We ran rev-vdW-DF2 on TaPt<sub>2</sub>Ni (space group Pmmn, No. 59) and found that its mean atomic volume is 14.6 Å³/atom.
We ran OFR2 on CrFe3S4 (space group P-43m) (remark: doubtful) and found that its mean atomic volume is 18.1 Å³/atom.
We ran r²SCAN on Mn8Ru3Pd (space group P4/mmm) (remark: doubtful: it relaxed to a cell whose proportions differ from the given one's by over 8%) and found that its mean atomic volume is 14.0 Å³/atom.
We ran PBEsol0 on iron disilicide (space group Cmce, No. 64) ((100) in-plane biaxial strain of +1.5%) and found that its mean atomic volume is 12.1 Å³/atom. As measured, unstrained FeSi2 (Cmce) has a volume of 12.54 Å³/atom (diffraction).
When SrAg<sub>5</sub> (space group F-43m, No. 216) is calculated with PET-OMat-S (machine-learned potential), the mean atomic volume is 21.5 Å³/atom. In experiments on SrAg5 (P6/mmm), the volume is 21.29 Å³/atom (diffraction).
When Li<sub>4</sub>HF<sub>3</sub> (space group Pm-3m, No. 221) is calculated with PET-MAD-S 1.6 (machine-learned potential), the mean atomic volume is 8.0 Å³/atom.
When Ir<sub>3</sub>Fe (space group Cmcm, No. 63) ((001) in-plane biaxial strain of +1%) is calculated with GGA-PBEsol, the mean atomic volume is 13.5 Å³/atom.
When PoSe2 (space group R-3m) (+1% uniaxial strain along [1-100]) is calculated with rev-vdW-DF2, the mean atomic volume is 29.4 Å³/atom.